DFT results

DFT-PBE predicts that AgP2 [P21/c] (+3% shear strain between [001] and [010]) has a ⟨dNN⟩ of 2.311 Å, a shortest Ag nearest-neighbour distance of 2.495 Å and a longest Ag bond length in the first coordination shell of 2.853 Å.

SCAN gives GeSi3C3Sn [P3m1] (remark: doubtful: it includes the strain energy of another functional's geometry) a formation energy of -0.01 eV per atom.

DFT-PBE predicts that ZnSe [I-4m2] (on the lattice of MnSe) has a C44 of 35.93 GPa, a Poisson's ratio (Hill) of 0.264, a longitudinal wave velocity of the polycrystalline aggregate of 4.129 km s⁻¹, an aggregate shear-wave velocity VS of 2.338 km s⁻¹ and a ΘD (elastic) of 266.7 K. Experimentally, unstrained ZnSe (F-43m) has a Poisson's ratio of 0.29, a longitudinal speed of sound of 4.37 km/s, a transverse speed of sound of 2.46 km/s and a Debye temperature of 289 K (calorimetric, low-temperature heat capacity).

MS2 gives WTi2SnS8 [C2/m] (-2% uniaxial strain along [001]) a density of states within about 0.4 eV of the Fermi energy of 0.364 states/eV per atom.

DFT-PBEsol predicts that alpha-quartz SiO2 [P3221] (+1% biaxial strain in the (0001) plane) has a min. optical phonon freq. at Γ (imag. as negative) of 115.5 cm-1.

HSE06@PBE predicts that PbSi4C7 [P-6] (at 3 GPa) (remark: doubtful: the step to a band edge, which was taken from another method's bands, may not hold here) has a calculated lowest direct bandgap of 0.817 eV.

PBE+D3(BJ) gives Al2AsSb [P-4m2] an aggregate shear-wave velocity VS of 2.907 km s⁻¹ and a ΘD (elastic) of 325.7 K.

PET-OMat-S (machine-learned potential) gives MnFe2Pt2Ni7 [Pmm2] a formation energy of -0.15 eV per atom.

DFT-PBEsol predicts that Li2ScTa [Pmm2] (-0.75% uniaxial strain along [100]) has a V/N of 18.6 Å³ per atom.

MACE-MPA-0 (machine-learned potential) gives BaPbO2 [P4/mmm] a C44 of 33.53 GPa.

Stillinger-Weber (force field) predicts that Cd6SeTe5 [Cm] has an isotropic shear modulus μ (Hill approximation) of 21.33 GPa, an E_VRH of 55.13 GPa, a Poisson's ratio (Hill) of 0.292, a longitudinal wave velocity of the polycrystalline aggregate of 3.523 km s⁻¹, an aggregate shear-wave velocity VS of 1.908 km s⁻¹ and a ΘD (elastic) of 197.9 K.

DFT (LDA) gives delta-LiV2O5 [Cmcm] a formation energy of -2.65 eV per atom.

GFN1-xTB (tight binding) predicts that ordered Si0.5Ge0.5 [Ama2] (+2% uniaxial strain along [010]) (remark: without LO-TO splitting) has a maximum zone-center phonon frequency (no LO-TO splitting) of 421 cm-1. Measurements on Si0.5Ge0.5 (diamond-type random alloy, Fd-3m) find a highest zone-centre phonon of 490 cm⁻¹ (film, 300 K, Raman scattering).

PBE+D3(BJ) predicts that AgGaSSe [P-6m2] has a V/N of 23.4 Å³ per atom.

DFT-PBEsol predicts that a 2D sheet of Hf3S5Se (-0.75% biaxial strain in its plane) has a min. optical phonon freq. at Γ (imag. as negative) of 51.96 cm-1.

rSCAN predicts that Cs3YBr6 [Fm-3m] has a calculated bandgap energy of 4.60 eV.

PET-OMat-S (machine-learned potential) gives Zn2PCl [P3m1] a C44 of 2.56 GPa, a Poisson's ratio (Hill) of 0.356, a longitudinal wave velocity of the polycrystalline aggregate of 3.128 km s⁻¹, an aggregate shear-wave velocity VS of 1.479 km s⁻¹ and a ΘD (elastic) of 171.1 K.

MACE-MPA-0 (machine-learned potential) gives Ag2Li3Cl4Br [R3m] a min. optical phonon freq. at Γ (imag. as negative) of 13.64 cm-1.

PET-OMat-S (machine-learned potential) gives tetragonal rutile VO2 (+2% uniaxial strain along [001], other dimensions held) (remark: doubtful: it relaxed to a cell whose proportions differ from the given one's by over 8%) a strain energy of 4.375 meV atom⁻¹ and a uniaxial tensile stress (negative in compression) of 6.836 GPa.

DFT-PBE gives TiNiSi2 [P4/mmm] a formation energy of -0.51 eV per atom.

DFT (LDA) gives MgGeO2 [P4/nmm] a V/N of 12.7 Å³ per atom.

SevenNet-0 (machine-learned potential) gives MnFePd [P3m1] a bulk modulus B0 of 194 GPa.

PBE0@PBE gives wurtzite GaN [P63mc] (+0.75% biaxial strain in the (0001) plane) a calculated lowest direct bandgap of 3.491 eV. Experimentally, unstrained GaN (wurtzite, P63mc) has a band gap of 3.45 eV (298 K).

DFT (r2SCAN) gives NaCl a melting temperature of 1046 K. Measurements on NaCl (Fm-3m) find a melting point of 1074 K (NaCl type).